Simulation summary

B$_{2}$F$_{2}$O$_{3}$Pb [P31m, no. 157], $\mathrm{Cu_{i}}^{0}$ center, 24 atoms per supercell | HSE06 hybrid DFT | theoretical widest band gap in the vicinity of the Fermi level 3.598 eV | theoretical HOMO-LUMO energy gap ΔE$_{HL}$ 0.421 eV | total magnetization of the cell 1 Bohr magnetons | largest local spin magnetic moment μ$_{spin}$ 0.335 Bohr magnetons
silver thiophosphate [Pmn2$_{1}$, no. 31], $\mathrm{Co_{P}}$ center, on 1 of 4 sublattice sites | HSE06 hybrid DFT (remark: doubtful) | theoretical widest band gap in the vicinity of the Fermi level 1.004 eV [expt.: undoped Ag3PS4 (Pmn21): band gap = 2.43 eV (powder, diffuse reflectance)]
O$_{11}$SrTa$_{2}$V$_{2}$ [Cm, no. 8], $\mathrm{Nb_{V}}$ center (site 2 of 2), on 1 of 4 sublattice sites | MVS | theoretical widest band gap in the vicinity of the Fermi level 3.447 eV | theoretical HOMO-LUMO energy gap ΔE$_{HL}$ 3.447 eV
N$_{6}$Zn [C2, no. 5] | LAK | theoretical widest band gap in the vicinity of the Fermi level 4.351 eV | theoretical HOMO-LUMO energy gap ΔE$_{HL}$ 4.351 eV
BeMgO$_{4}$Zn$_{2}$ [I$\bar{4}$2m, no. 121], $\mathrm{Au_{Mg}}$ center, on 1 of 4 sublattice sites | DSH (remark: doubtful: a hybrid seldom loses a moment, so this one has probably kept a false state from its start) | theoretical widest band gap in the vicinity of the Fermi level 1.972 eV | theoretical HOMO-LUMO energy gap ΔE$_{HL}$ 0.000 eV | total magnetization of the cell 0.000 Bohr magnetons | largest local spin magnetic moment μ$_{spin}$ 0.000 Bohr magnetons
Al$_{2}$Ge$_{2}$O$_{7}$ [P2$_{1}$/m, no. 11] | DFT (PBEsol) | theoretical widest band gap in the vicinity of the Fermi level 2.913 eV | theoretical HOMO-LUMO energy gap ΔE$_{HL}$ 2.913 eV
Cr$_{3}$K$_{2}$O$_{10}$ [P2$_{1}$/c, no. 14], $\mathrm{v_{O}}^{0}$ center (site 4 of 10), 60 atoms per supercell | HSE06 hybrid DFT (remark: doubtful) | theoretical widest band gap in the vicinity of the Fermi level 1.805 eV
Br$_{6}$CdV$_{2}$, freestanding sheet | HSE06 hybrid DFT | theoretical widest band gap in the vicinity of the Fermi level 3.483 eV | theoretical HOMO-LUMO energy gap ΔE$_{HL}$ 3.483 eV | largest local spin magnetic moment μ$_{spin}$ 2.735 Bohr magnetons
Hg$_{3}$S$_{3}$Se$_{5}$Zn$_{5}$ [P3m1, no. 156] | AK13 | theoretical widest band gap in the vicinity of the Fermi level 1.046 eV | theoretical HOMO-LUMO energy gap ΔE$_{HL}$ 1.046 eV
Al$_{6}$As$_{3}$P$_{2}$Sb [Pm, no. 6], $\mathrm{S_{P}}$ center (site 2 of 2), on 1 of 8 sublattice sites | r2SCAN meta-GGA | theoretical widest band gap in the vicinity of the Fermi level 0.923 eV | theoretical HOMO-LUMO energy gap ΔE$_{HL}$ 0.000 eV
YC3O6H3 [R3m], neutral C vacancy, 26-atom cell | HSE06 hybrid DFT | theoretical widest band gap in the vicinity of the Fermi level 3.074 eV | theoretical HOMO-LUMO energy gap ΔE$_{HL}$ 3.074 eV | total magnetization of the cell 2 Bohr magnetons | largest local spin magnetic moment μ$_{spin}$ 1.300 Bohr magnetons
MgSe$_{7}$Zn$_{6}$ [R3m, no. 160], $\mathrm{v_{Se}}^{0}$ center (site 1 of 7), 42 atoms per supercell | r2SCAN meta-GGA | theoretical widest band gap in the vicinity of the Fermi level 1.928 eV | theoretical HOMO-LUMO energy gap ΔE$_{HL}$ 1.928 eV
Al$_{2}$GeO$_{9}$Ti$_{2}$ [C2/m, no. 12], $\mathrm{F_{O}}$ center (site 1 of 7), on 1 of 18 sublattice sites | HSE06 hybrid DFT | theoretical widest band gap in the vicinity of the Fermi level 2.769 eV | theoretical HOMO-LUMO energy gap ΔE$_{HL}$ 1.396 eV | total magnetization of the cell 1 Bohr magnetons | largest local spin magnetic moment μ$_{spin}$ 0.401 Bohr magnetons
Cu$_{2}$GeTe$_{4}$Zn [I$\bar{4}$2m, no. 121], $\mathrm{Mg_{Cu}}$ center, on 1 of 8 sublattice sites | HSE06 hybrid DFT | theoretical widest band gap in the vicinity of the Fermi level 0.298 eV | theoretical HOMO-LUMO energy gap ΔE$_{HL}$ 0.000 eV
AlInS$_{2}$ [Pnma, no. 62] | HSE06 hybrid DFT | theoretical widest band gap in the vicinity of the Fermi level 1.373 eV | theoretical HOMO-LUMO energy gap ΔE$_{HL}$ 1.373 eV
LaPS [Pnma, no. 62] | r²SCAN+D3(BJ)-ATM | theoretical widest band gap in the vicinity of the Fermi level 0.518 eV | theoretical HOMO-LUMO energy gap ΔE$_{HL}$ 0.518 eV